[r²SCAN+D3(BJ)-ATM+SOC] (11-20)-oriented RhMgRbCl6 surface [P312, trigonal], 9.4 Å thin film (remark: doubtful: it includes the strain energy of another functional's geometry): surface energy = 0.44 J/m2
[PBEsol+DMFT] Fe3Ge [Pm-3m, cubic], nickel dopant on a germanium site, substituted fraction x = 1/8: largest lasting moment of a d shell in the paramagnet = 1.714 μB, largest instantaneous moment of a d shell = 2.295 μB
[DFT (r2SCAN)] (10-10)-oriented TeO3 surface [R-3c, rhombohedral], 5.7 Å thin film: calculated band gap = 1.39 eV [observed: bulk TeO3 (R-3c): optical gap = 3.1 eV (at an unstated temperature, by diffuse reflectance)]
[DFT (PBEsol)] (101)-oriented Pt4Rh5Fe surface [P4/mmm, tetragonal], 10.7 Å thin film (remark: not the ground state): surface energy = 2.55 J/m2
[DFT (LDA)] Sc3Ta2NbC6, (010) film, about 14 Å thick ({11-20} on the underlying hexagonal axes), with Y for the outermost Sc: density of states within about 0.2 eV of the Fermi level = 0.220 states/eV per atom
[r²SCAN+rVV10] Al5AgCoRu3 [Cm, monoclinic]: density of states within about 0.4 eV of the Fermi level = 0.361 states/eV per atom, spin polarisation near the Fermi level = -20.08 %, largest spin moment on one atom = 2.066 μB
[PET-OMAD-S (machine-learned potential)] (001)-oriented RhIr2 surface [Immm, orthorhombic], 4.0 Å thin film: surface energy = 3.29 J/m2
[PET-MAD-S 1.6 (machine-learned potential)] Zr6N5 [C2/m, monoclinic]: lowest optical phonon at the zone centre (negative if imaginary) = 155.5 cm⁻¹
[DFT (r2SCAN)] (100)-oriented rutile-type RuO2 surface, 8.9 Å thin film: calculated band gap = 0.00 eV [observed: bulk RuO2 (rutile, P42/mnm): band gap = 0 eV (metallic, no gap)]
[r²SCAN+D3(BJ)-ATM+SOC] Zn4Cd2MgTe7 [R3m, rhombohedral], neutral magnesium on the zinc site (site 4 of 4), supercell size: 42 atoms, reference: pure elements (remark: doubtful: it includes the strain energy of another functional's geometry): formation energy = -1.08 eV
[hybrid DFT (HSE06)] Te [P3121]: calculated widest gap near the Fermi level = 0.953 eV, calculated gap between filled and empty levels = 0.953 eV [observed: band gap = 0.33 eV]
[optPBE-vdW] (100)-oriented VTi2WO8 surface [Cmmm, orthorhombic], 9.8 Å thin film (remark: not the ground state): density of states within about 0.2 eV of the Fermi level = 0.244 states/eV per atom, spin polarisation near the Fermi level = 67.37 %, largest spin moment on one atom = 2.163 μB
[hybrid DFT (HSE06)] Ag3MgCa2 [P-3m1, trigonal], hafnium dopant on a calcium site (site 2 of 3), substituted fraction x = 1/12: density of states within about 0.4 eV of the Fermi level = 0.469 states/eV per atom
[M06-SX] Ag4C4N4Te3S [Pm, monoclinic]: calculated band gap = 2.87 eV
[PET-OMat-S+D3(BJ) (machine-learned potential)] ZrSe2I2 [P-1, triclinic]: bulk modulus = 20 GPa
[HSE12s] Al3RhTa2 [P63/mmc, hexagonal]: density of states within about 0.4 eV of the Fermi level = 0.479 states/eV per atom
[r²SCAN+D3(BJ)] Zr3S4Te2 [P3m1], neutral S vacancy (site 2 of 4), 36-atom cell: mean outward shift of the defect site's first shell of neighbours = 0.040 Å, largest shift of a host atom = 0.052 Å
[DFT (PBEsol)] InAgLi2Cl6 [R3, rhombohedral], neutral vacancy on the lithium sublattice (site 1 of 2), simulation box of 30 atoms: net spin moment of the cell = 0.928 μB, largest spin moment on one atom = 0.256 μB
[MS-B86bl] H2CuSe2O6 [P21/c], Ag substituting for Cu, 1 in 4 (remark: not the ground state): largest spin moment on one atom = 0.680 μB
[hybrid DFT (HSE06)] NbTa2Hf3C6 [P3m1, trigonal], scandium dopant on a tantalum site (site 1 of 2), substituted fraction x = 1/6: density of states within about 0.4 eV of the Fermi level = 0.206 states/eV per atom
[hybrid DFT (HSE06)] (110)-oriented Ni2Gd2Mg3 surface [Cmmm, orthorhombic], 11.4 Å thin film: work function = 3.37 eV
[HSE03] In2AlGaSe4 [Pm]: calculated band gap = 1.27 eV
[DFT (r2SCAN)] ZnV2O4 [I41/amd], Pb substituting for Zn, 1 in 4 (remark: not the ground state; doubtful: the cells may differ in a second way, such as a distortion that only some of them made, so their differences needn't come from the stated change): density of states within about 0.4 eV of the Fermi level = 0.437 states/eV per atom
[DFT (PBEsol)] (101)-oriented In2MgPo4 surface [I-42m, tetragonal], 17.1 Å thin film: surface energy = 0.33 J/m2